Simulation summary

When tetragonal Au4In5Sn3 [I-42m, No. 121] is calculated with r²SCAN, the atomic volume is 24 A^3/atom.
We ran r²SCAN on a lead dopant on a germanium site (PbGe) in tetragonal SrRh2SiGe [I4mm, No. 107] (1 of 5 replaced) and found that its energy of substitution is 1.3 eV.
We ran r²SCAN on a neutral vacant gallium site (VGa) in tetragonal Mg2AuGaSe4 [I-42m, No. 121] (periodic cell with 32 atoms) (remark: doubtful) and found that its cell spin magnetic moment is 1.089 μB.
When an aluminum dopant on a zinc site (AlZn) (next to 3 S and 1 Se) in monoclinic Zn4S2SeTe [Pm, No. 6] (biaxial ε∥ = -2.4% in (001) ∥ {10-10}_hex of the parent lattice, 12.5% Al-doped) is calculated with HSE, the calculated maximum gap around the Fermi energy is 1.059 eV and the calculated energy gap between occupied and unoccupied states is 0.000 eV.
When the orthorhombic Bi2Se2Te(100) surface [Immm, No. 71] (12.7-Å-thick slab) is calculated with CHGNet 0.3.0 (machine-learned potential), the γ_surf is 0.2 J/m².
When tetragonal MoIr3Al2 [P4/mmm, No. 123] is calculated with r²SCAN, the atomic volume is 14 A^3/atom.
We ran GAM on a selenium dopant on an arsenic site (SeAs) in monoclinic In4NP2As [Pm, No. 6] (1 of 4 replaced) and found that its calculated energy gap between occupied and unoccupied states is 0.000 eV.
We ran SevenNet-0 (machine-learned potential) on hexagonal MoNiCu [P-6m2, No. 187] and found that its min. optical phonon freq. at Γ (imag. as negative) is 30.60 cm-1.
We ran DFT-LDA on Pt4PdZn5 [P4/mmm] and found that its electronic DOS in a window of about ±0.2 eV centered on the Fermi energy is 0.221 states/eV per atom.
We ran HSE on a neutral vacant hafnium site (VHf) in tetragonal Mg2Sc3Hf [P4/mmm, No. 123] (24-atom supercell, referenced to the pure elements) (remark: doubtful: it includes the strain energy of another functional's geometry) and found that its ΔEf is 2.8 eV.
We ran GGA-PBEsol on monoclinic TaNb2WMo4 [P2/m, No. 10] and found that its electronic DOS in a window of about ±0.4 eV centered on the Fermi energy is 0.562 states/eV per atom, its polycrystalline shear modulus in the Voigt-Reuss-Hill approximation is 104.1 GPa, its Hill-averaged Young's modulus is 274.6 GPa, its largest normal-mode wavenumber at the simulation cell's Brillouin-zone center is 262.1 cm-1, its mixing enthalpy with respect to P2/m TaNb3Mo4 and P2/m TaW3Mo4 is -11.15 meV atom⁻¹ and its polycrystalline Poisson's ratio ν (Hill average) is 0.319.
When a neutral Cd vacancy (site 2 of 3) in Cd3Hg3S5Te [P3m1] (36-atom cell, from the pure elements) is calculated with GGA-PBEsol, the ΔEf is 3.5 eV.
When the orthorhombic Sc3Cu(010) surface [Pnma, No. 62] (13.0-Å-thick slab) is calculated with vdW-DF-cx, the workfunction is 2.4 eV.
When a (100) slab of Au8Ag3 (slab thickness ca. 13 Å, Miller indices {510} referred to the underlying cubic lattice) is calculated with r²SCAN, the workfunction is 4.9 eV.
We ran r²SCAN on an antimony dopant on a platinum site (SbPt) in L12 MnPt3 [Pm-3m, No. 221] (1 of 24 replaced) and found that its electronic DOS in a window of about ±0.4 eV centered on the Fermi energy is 0.566 states/eV per atom, its DOS spin polarization near EF is 17.22 % and its highest spin magnetic moment among all atomic sites is 4.163 μB.
In the lab, bulk GeO2 (rutile, P42/mnm) shows a band gap of 4.68 eV (10 K, optical absorption). When the monoclinic germanium oxide(001) surface (7.0-Å-thick slab) is calculated with HSE, the calculated band gap is 4.1 eV.